| formula | symmetry | system | measured | theory | formation energy [eV per atom] |
|---|---|---|---|---|---|
| Zr3TiO8 | I-42m, tetragonal | - | - | r2SCANh | -3.65 |
| BiCuS | Pnma | - | - | r2SCAN+rVV10 | -0.16 |
| FeGa4 | Im-3m | - | - | r2SCAN | -0.08 |
| Sm2S3 | Pnma | - | Sm2S3 (phase not stated): formation enthalpy = -1058 kJ/mol (298.15 K) | HSE06+D3 | -2.46 |
| Cs2Ag3In | Pmma, orthorhombic | - | - | r2SCAN | -0.06 |
| Ho3N2 | R-3m, rhombohedral | spin polarisation off | - | r2SCAN | -1.57 |
| AgAuS2 | C2/m, monoclinic | - | - | r2SCAN | -0.12 |
| wurtzite-stannite Cu2CdSiSe4 | - | - | - | HSE06 | -0.53 |
| Ba3Ir | P63/mcm, hexagonal | - | - | r2SCAN | -0.20 |
| Li3HoSb2 | P-3m1, trigonal | - | - | optB86b-vdW | -0.85 |
| Sr7Tl3N2 | Cmmm, orthorhombic | - | - | r2SCAN | -0.60 |
| Ga2Sn2Se5 | Pna21, orthorhombic | - | - | r2SCAN | -0.60 |
| Bi2Mo2O9 | Pbcn | - | - | r2SCANh | -1.81 |
| LiTa3O8 | C2/c, monoclinic | - | - | r2SCAN+rVV10 | -3.08 |
| Hg5Te4S | R3m, rhombohedral | - | - | HSE06+D3 | -0.18 |
| Li2TiO3 | C2/m, monoclinic | - | Li2TiO3 (C2/c): formation enthalpy = -1670 kJ/mol, or -2.884 eV/atom (298 K, Kubaschewski's thermochemical tables) | HSE06 | -2.75 |
| AgZn2InSe4 | I-42m, tetragonal | - | - | r2SCAN | -0.68 |
| half-Heusler LiMgAs | - | - | - | r2SCAN+rVV10 | -0.89 |
| KIn5S8 | Cm | - | - | r2SCAN+rVV10 | -0.90 |
| TeO3 | R-3c | - | formation enthalpy = -352 kJ/mol, or -0.911 eV/atom | HSE06 | -0.78 |
| Cs2NiCl5 | P4/mmm, tetragonal | - | - | r2SCANh | -1.63 |
| Hf6O | R-3 | - | - | r2SCAN | -0.88 |
| Ta7B4C4 | Immm, orthorhombic | - | - | r2SCAN | -0.77 |
| Zn3Al2 | R-3m, rhombohedral | - | - | r2SCAN | 0.03 |